[PBE+D3(BJ)] trigonal InLiTe₂ (P3m1), (112̄0) facet, 9.0 Å film: electron affinity χ = 4.39 eV
[DFT (PBEsol)] rhombohedral Al₃Ni (R3̄m): unit cell dimension a = 2.824 angstrom, cell length c = 24.61 angstrom, crystal density = 4.091 g/cm^3, average nearest-neighbor distance ⟨dNN⟩ = 2.534 angstrom, shortest nearest-neighbor distance = 2.444 angstrom; vs measured: Al3Ni (ε, Pnma): density 3.95 g/cm³
[DFT (PBEsol)] hcp Co (P63/mmc), (10-10) surface, 12.8 Å film: work function φ = 4.87 eV; vs measured: Co (P63/mmc): work function 5 eV (UPS)
[DFT (PBEsol)] orthorhombic MgSiN2 (Pna21), S substituting for N (site 1 of 2), 1 in 16: calculated widest band gap in the vicinity of the Fermi level = 3.294 eV, calculated E_LUMO − E_HOMO = 0.000 eV; vs measured: undoped MgSiN2 (Pna21): band gap 5.6 eV (X-ray emission and absorption)
[PET-OMat-S (machine-learned potential)] monoclinic Cd₂Mg₂SeTe₃ (C2): mean atomic volume = 33.5 A^3/atom
[DFT (PBEsol)] trigonal N₃VZr₂ (P3̄m1) (remark: doubtful): mean atomic volume = 10.7 A^3/atom
[PET-MAD-S 1.6+D3(BJ) (machine-learned potential)] chlorargyrite (AgCl), (001) facet, 14.0 Å film: surface energy σ = 0.36 J/m²
[DFT (PBEsol)] Mo3WSi8 (Immm), (010) surface, 11.7 Å film: DOS near EF (about ±0.2 eV) = 0.372 states/eV per atom